Calculated properties

[DFT-PBE] K2CuBiBr6 in Fm-3m: mean electron effective mass = 0.28 m_e
[DFT (LDA)] Zr2Ni in I4/mcm, +2.4% biaxial strain in the (001) plane: density of states within about 0.2 eV of the Fermi level = 1.058 states/eV per atom, energy relative to the unstrained cell = 12.51 meV/atom, mean in-plane stress, positive in tension = 4.667 GPa
[DFT-PBEsol] beta-BiPd, (100)-plane biaxial strain: +0.8%: density of states within about 0.4 eV of the Fermi level = 0.452 states/eV per atom, energy relative to the unstrained cell = 0.591 meV/atom, mean in-plane stress, positive in tension = 0.612 GPa
[DFT (LDA)] cadmium tin nitride (CdSnN2) in R3m, with the lattice vectors of ZnSnN2 (remark: without LO-TO splitting): highest zone-center phonon frequency = 770 cm-1
[PBE+U] ZnCr2Mn2O8 in Cmce: net magnetic moment = 0.92 μB/atom
[PET-MAD-S 1.6 (machine-learned potential)] MgZnO2 in P-4m2, (001)-plane biaxial strain: +0.5%: lowest optical phonon at the zone centre (negative if imaginary) = 191.1 cm⁻¹
[LAK] Bi2FeAlO6 in R3 (remark: not the ground state): net magnetic moment = 0.50 μB/atom
[PET-OMat-S (machine-learned potential)] Nb2MoRu9 in P4/mmm: formation energy = -0.07 eV/atom
[DFT-PBE] HgZn4Se4Te in Imm2, -2.4% biaxial strain in the (001) plane: volume = 25.6 Å³/atom
[DFT-r2SCAN] PbZnTe2 in P3m1: mean electron effective mass = 0.72 m_e
[SCAN] TiTaRu2 in Fm-3m (remark: doubtful): density of states within about 0.2 eV of the Fermi level = 0.756 states/eV per atom
[DFT-r2SCAN] Tl2Pb2CuO6 in I4/mmm, under 7.5 GPa: calculated band gap = 0.00 eV
[DFT-PBE] L12 Fe3Pt, under 9 GPa: lowest optical phonon at the zone centre (negative if imaginary) = 143.3 cm⁻¹
[DFT-PBEsol] ScAs in P63/mmc, started as NiAs type: density of states within about 0.2 eV of the Fermi level = 0.188 states/eV per atom, energy relative to the rocksalt structure = 88.05 meV/atom
[SevenNet-l3i5+D3(BJ) (machine-learned potential)] SnSiO4 in P-6m2: lowest optical phonon at the zone centre (negative if imaginary) = -123.9 cm⁻¹
[DFT-PBE] NbV3C2N2 in Pmm2, with the lattice vectors of NbW3C2N2: density of states within about 0.2 eV of the Fermi level = 0.827 states/eV per atom
[optB88-vdW] ZrWC2 in P-6m2, [1-100] axis strained uniaxially by +2.4%: calculated band gap = 0.00 eV
[GW (G0W0@PBE)] GeSiO4 in Cmmm: calculated band gap = 5.05 eV
[DFT-PBEsol] AlBP2 in Cm: volume = 16.6 Å³/atom
[WC] Pb3CdSe4 in C2/m, (100)-plane biaxial strain: +3%: calculated smallest direct gap = 0.930 eV
[DFT-PBE] octalithium plumbate (Li8PbO6) in R-3: volume = 9.8 Å³/atom; vs observed: volume = 9.24 Å³/atom (diffraction)
[r²SCAN+D3(BJ)] In3AlP4 in R3m: volume = 24.0 Å³/atom
[PBE+D3(BJ)] InGaSSe in P-6m2, (0001)-plane biaxial strain: +0.75%: volume = 25.5 Å³/atom
[PBE+D3(BJ)] Sn4S7Se in P3m1, uniaxial [0001] strain of +4.5%, laterally clamped: calculated smallest direct gap = 1.109 eV